Simulation summary

weberite-type Na2Te2O7
functional: r2SCAN
calculated Eg (direct): 1.63 eV

SiSeS (space group No. 14)
functional: HSE06
calculated Eg (direct): 3.57 eV

CsYMnSe3 (space group No. 63)
functional: HSE06
calculated Eg (direct): 3.07 eV
bandgap calculated with spin–orbit coupling (SOC): 3.03 eV

PbAc2I2 (space group No. 166)
functional: HSE06
calculated Eg (direct): 0.88 eV
bandgap calculated with spin–orbit coupling (SOC): 0.38 eV

K2NaAlO3 (space group C2/m)
functional: HSE06
calculated Eg (direct): 4.60 eV

Ba2SrWO6 (space group Fm-3m)
functional: r2SCAN
calculated Eg (direct): 3.30 eV

vacancy-ordered double perovskite cesium hexachlorostannate(IV) (space group No. 225)
functional: HSE06
calculated Eg (direct): 3.94 eV
expt.: optical gap 3.97 eV (cubic vacancy-ordered double perovskite, powder, UV-visible reflectance/absorption)

Li2CaSiSe4 (space group I-42m)
functional: HSE06
calculated Eg (direct): 2.74 eV

ZrCuSiAs-type LaMnAsO
functional: r2SCAN
calculated Eg (direct): 1.25 eV
expt.: band gap 1.0 eV (approximate)

Rh2O3(II)-type indium sesquioxide
functional: HSE06
calculated Eg (direct): 2.54 eV
expt.: In2O3 (cubic, Ia-3): band gap 2.8 eV

RaSrNI (space group No. 166)
functional: HSE06
calculated Eg (direct): 2.28 eV
bandgap calculated with spin–orbit coupling (SOC): 2.00 eV

Sr4V4O11 (space group No. 12)
functional: HSE06
calculated Eg (direct): 1.58 eV
ρ_calc: 5.18 g/cc
energy above the convex hull of competing phases: 37 meV per atom

BaMo4Sb2O16 (space group No. 15)
functional: HSE06
calculated Eg (direct): 3.52 eV

MgGeTeO6 (space group P-31c)
functional: HSE06
calculated Eg (direct): 4.83 eV
bandgap calculated with spin–orbit coupling (SOC): 4.73 eV

BiInTe (space group No. 62)
functional: HSE06
calculated Eg (direct): 0.96 eV

Ca2VO3 (space group No. 164)
functional: HSE06
calculated Eg (direct): 3.15 eV
ρ_calc: 4.04 g/cc
energy above the convex hull of competing phases: 19 meV per atom

boron carbide (B4C) (space group No. 8)
functional: HSE06
calculated Eg (direct): 4.13 eV
expt.: B4C (R-3m): band gap 2.09 eV (optical measurements)

LiPr2OsO6 (space group P21/c)
functional: HSE06
remark: 4f levels left out
calculated Eg (direct): 2.42 eV

bismuth oxysulfide (Bi2O2S) (space group No. 139)
functional: r²SCAN+rVV10
calculated Eg (direct): 1.98 eV

LiVSi2O6 clinopyroxene (space group No. 15)
functional: r²SCAN+U+rVV10
calculated Eg (direct): 1.84 eV

CuAlGeTe4 (space group No. 82)
functional: HSE06
calculated Eg (direct): 1.33 eV

TmAgTe2 (space group No. 113)
functional: r²SCAN0
remark: 4f levels left out
calculated Eg (direct): 2.26 eV

Ag2InAlTe4 (space group No. 82)
functional: HSE06
calculated Eg (direct): 1.51 eV
bandgap calculated with spin–orbit coupling (SOC): 1.29 eV

hexagonal perovskite Ba5Nb4O15
functional: HSE06
calculated Eg (direct): 4.17 eV
expt.: smallest direct gap 3.9 eV (powder, diffuse reflectance)